DFT results

Formula	Space group	Case	Functional	V/N [Å^3/atom]	experiment
Co₄Rh	I4/m, tetragonal	-	r2SCAN meta-GGA	11.7	-
Cd₅Se₄Te	R3m, rhombohedral	-	Hartree-Fock	32.6	-
WRh₂Al	P4/mmm, tetragonal	-	PET-OMAD-S (machine-learned potential)	13.8	-
BaCaBiF	P4/nmm, tetragonal	-	PET-MAD-S 1.6 (machine-learned potential)	30.5	-
antifluorite Rb₂O	-	-	DFT-LDA	23.4	volume = 25.52 Å³/atom (diffraction)
CsCl-type AuMg	-	-	r2SCAN meta-GGA	17.5	volume = 17.31 Å³/atom (diffraction)
W₃NbC₂N₂	Pmm2, orthorhombic	-	GGA-PBEsol	10.3	-
MoAsP	C2/m, monoclinic	-	GGA-PBEsol	15.6	-
ZrTaC	P2₁/m, monoclinic	-	SevenNet-0 (machine-learned potential)	15.3	-
Rh2In2Sn	P-3m1	-3% biaxial strain in the (0001) plane	BLYP	21.1	-
Sc2AlN3	P-3m1	-0.5% biaxial strain in the (0001) plane	GGA-PBEsol	10.1	-
wurtzite AlAs	P6₃mc, hexagonal	-	GFN1-xTB (tight binding)	21.7	AlAs (F-43m): volume = 22.67 Å³/atom (diffraction)